First-principles data

1. Li₃LaCSe (112̄0) surface (space group #156), 4.0-Å-thick slab: DFT-PBEsol electron affinity 2.45 eV
2. ordered Ge₀.₅Si₀.₅O₂ (100) surface (space group #65), 12.1-Å-thick slab: DFT-PBEsol electron affinity 5.20 eV
3. cubic Laves phase NaAu₂, Cd-for-Na substitution (CdNa), on 1 of 8 sublattice sites: DFT-r2SCAN density of states within about 0.4 eV of the Fermi level 0.243 states/eV per atom
4. TiTaRu2 (space group P4/mmm), (110) surface, 4.3 Å film: DFT-r2SCAN mean distance to the nearest neighbour 2.560 Å, distance between the film's outermost nuclei 2.165 Å, shortest distance between two atoms 2.558 Å
5. SnSi3 (space group Cmcm): MACE-MPA-0 (machine-learned potential) volume 23.7 Å³ per atom
6. Al₂NP (112̄0) surface (space group #156), 3.5-Å-thick slab: DFT (LDA) (remark: doubtful: it includes the strain energy of another functional's geometry) surface energy 0.56 J/m²
7. WAlAs (space group #107): DFT-PBEsol volume 14.9 Å³ per atom
8. NiCuZn₂ (space group #123): MACE-MPA-0 (machine-learned potential) formation energy -0.17 eV per atom
9. ordered Si₀.₃₇₅Ge₀.₆₂₅ (space group #215): GFN1-xTB (tight binding) shear modulus (Hill average) 37.61 GPa, Young's modulus (Hill average) 96.47 GPa, energy of mixing from Si and Ge in the Fd-3m structure -46.24 meV/atom, Poisson's ratio (Hill average) 0.282, Vickers hardness (empirical estimate) 5.679 GPa, longitudinal speed of sound in a polycrystal 5.595 km/s
10. W₂Mo (001) surface (space group #139), 18.9-Å-thick slab: DFT-PBEsol mean distance to the nearest neighbour 2.686 Å, distance between the film's outermost nuclei 16.97 Å, shortest distance between two atoms 2.616 Å
11. ordered Cd₀.₇₅Zn₀.₁₂₅Hg₀.₁₂₅Se (space group #1): DFT-r2SCAN mean electron effective mass 0.08 electron masses
12. HfWO5 (space group Pm): DFT-PBE lattice constant a 3.914 Å, lattice constant b 3.825 Å, lattice constant c 6.659 Å
13. WMoTe4 (space group Pmma), sheet, 2 layers: rev-vdW-DF2 cleavage energy 0.38 J/m²
14. magnesium scandium sulfide (space group #141), Al-for-Sc substitution (AlSc), on 1 of 8 sublattice sites: HSEsol computed widest gap near the Fermi level 2.596 eV, computed gap between filled and empty levels 2.596 eV [expt.: undoped MgSc2S4 (Fd-3m): band gap 3.0 eV (powder, 300 K, optical)]
15. ordered Mg₀.₅Cd₀.₂₅Zn₀.₂₅O (space group #123), neutral Mg on the Cd site (MgCd), supercell of 32 atoms: HSE06@PBE computed widest gap near the Fermi level 1.833 eV, computed gap between filled and empty levels 1.833 eV
16. ordered SnSi₁.₅Ge₁.₅C (112̄0) surface (space group #160), 5.6-Å-thick slab: DFT (LDA) computed band gap 0.00 eV
17. In6PAs3Sb2 (space group P3m1), Cd substituting for In (site 1 of 6), 1 in 18: DFT-r2SCAN (remark: doubtful: the moment doesn't fit the electron count, so bands are partly filled on this k-mesh) net spin moment of the cell 0.691 μB, largest spin moment on one atom 0.059 μB
18. Pt7PdGeSi7 (space group Pm), neutral Ge-on-Pt antisite (site 3 of 5), 32-atom cell: DFT-r2SCAN mean outward shift of the defect site's first shell of neighbours 0.059 Å, largest shift of a host atom 0.299 Å
19. ZrNBr (space group Pmmn): DFT (LDA) volume 20.3 Å³ per atom [expt.: volume 21.37 Å³/atom (diffraction)]
20. InFeO₃ (space group #194), neutral missing Fe atom (VFe), 30-site supercell, all Δμ = 0 relative to the elemental phases: DFT (LDA) formation energy 2.47 eV
21. ordered Ta₀.₅Nb₁.₅VC₃ (100) surface (space group #12), 9.2-Å-thick slab: DFT-r2SCAN surface energy 3.07 J/m²
22. WVSe4 (space group P-6m2), neutral W vacancy, 24-atom cell: DFT-r2SCAN density of states within about 0.4 eV of the Fermi level 0.424 states/eV per atom, spin polarisation near the Fermi level -8.67 %, net spin moment of the cell 3.994 μB, largest spin moment on one atom 1.086 μB
23. SnSi2O6 (space group C2), neutral Si-on-Sn antisite, 36-atom cell, from the pure elements: r2SCAN+rVV10 (remark: doubtful: it includes the strain energy of another functional's geometry) formation energy -4.18 eV
24. Ga₆As₅Sb (space group #146), Si-for-Ga substitution (SiGa) (site 3 of 4), on 1 of 12 sublattice sites: PBE+D3(BJ) (remark: doubtful: it includes the strain energy of another functional's geometry) substitution energy 1.48 eV
25. RuCoAl₂ (001) surface (space group #4), 9.3-Å-thick slab: DFT (LDA) work function 4.76 eV
26. hafnium diselenide (space group #164), neutral missing Se atom (VSe), Hf-rich chemical potentials, 27 atoms per supercell, biaxial ε_∥ = -1.5% in (0001): PET-OMAD-S (machine-learned potential) (remark: doubtful: it includes the strain energy of another functional's geometry) formation energy 0.96 eV
27. ordered Ge₀.₂Si₀.₈ (space group #166), As-for-Si substitution (AsSi) (site 1 of 4), 4.17% As doping: optB88-vdW computed widest gap near the Fermi level 0.741 eV, computed gap between filled and empty levels 0.000 eV [expt.: Ge0.2Si0.8 (alloy, amorphous): optical gap 1.62 eV (film, hydrogenated (a-Si1-xGex:H), glow discharge)]
28. ordered In₀.₈Ga₀.₂P (100) surface (space group #44), 6.1-Å-thick slab: DFT-PBEsol ionization potential 5.25 eV
29. Hf₂ZrSe₆ (space group #164), neutral missing Zr atom (VZr), supercell of 36 atoms: DFT-PBE computed gap between filled and empty levels 0.000 eV
30. cotunnite (PbCl2) (space group Pnma), (100) surface, 7.5 Å film: DFT-PBEsol surface energy 0.44 J/m²
31. TiTaC₂ (space group #166), Zr-for-Ti substitution (ZrTi), on 1 of 7 sublattice sites: DFT-PBE (remark: doubtful: it includes the strain energy of another functional's geometry) substitution energy 0.29 eV
32. α-bismuth (112̄0) surface, 9.2-Å-thick slab: SevenNet-0 (machine-learned potential) surface energy 0.20 J/m² [expt.: Bi (phase not stated): mean surface energy 0.5 J/m² (513 K)]